Calculated properties

* Fr5AuO2Te (space group P4/mmm): r2SCAN+rVV10 calculated energy gap 0.8 eV
* K3LaPu2Se6 (space group C2/m): HSE06 calculated energy gap 2.6 eV
* BaSrIn (space group Pnma): r2SCAN calculated energy gap 0.0 eV
* InLiO₆Si₂ clinopyroxene: HSE06 calculated energy gap 5.7 eV
* La4BiAs3 (space group Pmmm): HSE06 calculated energy gap 0.0 eV
* C₁₅H₁₈O₅S₂ (space group Cc, monoclinic): HSE06 calculated energy gap 4.9 eV
* Br₂O₅Sb₄ (space group P2₁/c, monoclinic): r2SCAN calculated energy gap 2.7 eV [lab value: band gap = 3.4 eV (powder, UV-vis absorption edge)]
* BaZn2As2 (space group Fddd): HSE06 calculated energy gap 0.7 eV [lab value: BaZn2As2 (tetragonal ThCr2Si2-type (beta), I4/mmm): band gap = 0.23 eV (ceramic, four-probe dc conductivity)]
* F₅GaMg (space group Immm, orthorhombic): r2SCAN calculated energy gap 6.6 eV
* AlMg₆Y (space group Amm2, orthorhombic): r2SCAN calculated energy gap 0.0 eV
* Au₂MgPd₃ (space group P-62m, hexagonal): HSE06 calculated energy gap 0.0 eV
* O₂Y (space group P-1, triclinic): HSE06 calculated energy gap 2.4 eV